Calculations on intermetallic TiCoBi [F-43m] with vdW-DF3-opt2 yield a cell volume per atom of 17.7 Å^3/atom.

Calculations on chalcopyrite CuGaTe₂ (+2% uniaxial strain along [100]) with DFT-PBEsol yield a cell volume per atom of 26.9 Å^3/atom.

With PET-MAD-S 1.6 (machine-learned potential), we obtain for RbLiTeCl₆ [P312] a cell volume per atom of 31.3 Å^3/atom.

Calculations on intermetallic Pt₂Au [I4/mmm] with DFT-HSE06 yield a cell volume per atom of 15.9 Å^3/atom.

Calculations on indium gallium aluminum arsenide (InGaAlAs₃) [Cm] with mBEEF yield a cell volume per atom of 24.7 Å^3/atom.

Calculations on tin platinum selenide (SnPtSe₄) [P2/m] with DFT-r2SCAN yield a cell volume per atom of 24.5 Å^3/atom.

Calculations on magnesium mercury cadmium sulfide (MgHgCdS₃) [Imm2] with DFT-PBEsol yield a cell volume per atom of 24.2 Å^3/atom.

Calculations on gold aluminum sulfide (AuAlS₂) [R-3m] with r2SCAN+rVV10 yield a cell volume per atom of 19.1 Å^3/atom.

With rSCAN, we obtain for Cd₂Mg₃S₂Te₃ [R3m] a cell volume per atom of 29.9 Å^3/atom.

Calculations on intermetallic Pd₃Cu [P6₃/mmc] with EAM (force field) yield a cell volume per atom of 14.2 Å^3/atom.

With SOGGA11, we obtain for In₂Al₂N₃Sb [Pm] a cell volume per atom of 16.7 Å^3/atom.

Calculations on intermetallic Zr₄AuCu [Cmmm] with r2SCAN+rVV10 yield a cell volume per atom of 20.1 Å^3/atom.

Calculations on intermetallic MoIr₃ [P6₃/mmc] with optB86b-vdW yield a cell volume per atom of 14.5 Å^3/atom. In experiments on it, the volume is 14.29 Å³/atom (diffraction).

Calculations on K2SrSnS4 [I-42m] (-1.5% biaxial strain in the (001) plane) with WC yield a cell volume per atom of 25.4 Å^3/atom.

Calculations on In₃GaTeSeS₂ [Cm] with PET-OMat-S+D3(BJ) (machine-learned potential) yield a cell volume per atom of 28.4 Å^3/atom.

With PET-MAD-S 1.6 (machine-learned potential), we obtain for InGa₃AlAs₂Sb₃ [Cm] (at 3 GPa) a cell volume per atom of 26.1 Å^3/atom.

Calculations on ZrSi2-type HfGe₂ with r2SCAN+SOC yield a cell volume per atom of 17.8 Å^3/atom. Measurements on it find a volume of 18.03 Å³/atom (diffraction).

With DFT-r2SCAN, we obtain for intermetallic TiFe₂Co₂Au [Imm2] (+2% biaxial strain in the (001) plane) (remark: doubtful) a cell volume per atom of 13.3 Å^3/atom.

With DFT-r2SCAN, we obtain for TaSi [Pnma] a cell volume per atom of 15.2 Å^3/atom.

With r2SCAN+D3(BJ), we obtain for SnBr2I2 [C2/c] a cell volume per atom of 41.5 Å^3/atom.

Calculations on ScZrNi4Al2 [P-6m2] with DFT-PBEsol yield a cell volume per atom of 14.2 Å^3/atom.

With PET-MAD-S 1.6+D3(BJ) (machine-learned potential), we obtain for ordered ZnSe₀.₅Te₀.₅ [P3m1] a cell volume per atom of 25.1 Å^3/atom.

Calculations on CaIn2SnO6 [R3] (at 6 GPa) with PET-OMat-S (machine-learned potential) yield a cell volume per atom of 13.0 Å^3/atom.

With vdW-DF3-opt1, we obtain for rhodium silicide (RhSi₂) [I4/mcm] a cell volume per atom of 14.1 Å^3/atom.

Calculations on CuCrSe2 [R3m] (at 5 GPa) with DFT-HSE06 yield a cell volume per atom of 18.2 Å^3/atom. Experimentally, CuCrSe2 (R3m) at ambient pressure has a volume of 18.89 Å³/atom (diffraction).

Calculations on KSbO₂ [C2/c] with SevenNet-l3i5+D3(BJ) (machine-learned potential) (remark: doubtful: it relaxed to a cell whose proportions differ from the given one's by over 8%) yield a cell volume per atom of 18.5 Å^3/atom.

With DFT-HSE06, we obtain for ordered Cd₀.₇₅Zn₀.₂₅Se [R3m] (at 3 GPa) a cell volume per atom of 26.1 Å^3/atom.

Calculations on ordered Sn₀.₁₂₅Ge₀.₇₅Si₀.₁₂₅ [P3m1] with N12 yield a cell volume per atom of 23.7 Å^3/atom.

With MACE-MPA-0 (machine-learned potential), we obtain for magnesium osmium ruthenium oxide (Mg₂OsRuO₈) [P2] a cell volume per atom of 11.2 Å^3/atom.

With GFN1-xTB (tight binding), we obtain for Be4Te3Se [Amm2] (+2% biaxial strain in the (010) plane) a cell volume per atom of 22.0 Å^3/atom.

Calculations on MnP-type NiSi [Pnma] (+2% biaxial strain in the (100) plane) with HSE03 yield a cell volume per atom of 12.0 Å^3/atom. Experimentally, unstrained NiSi (Pnma) has a volume of 12.10 Å³/atom (diffraction).

With DFT-r2SCAN, we obtain for intermetallic MgY₂Co₂ [Immm] (at 1.5 GPa) a cell volume per atom of 19.2 Å^3/atom.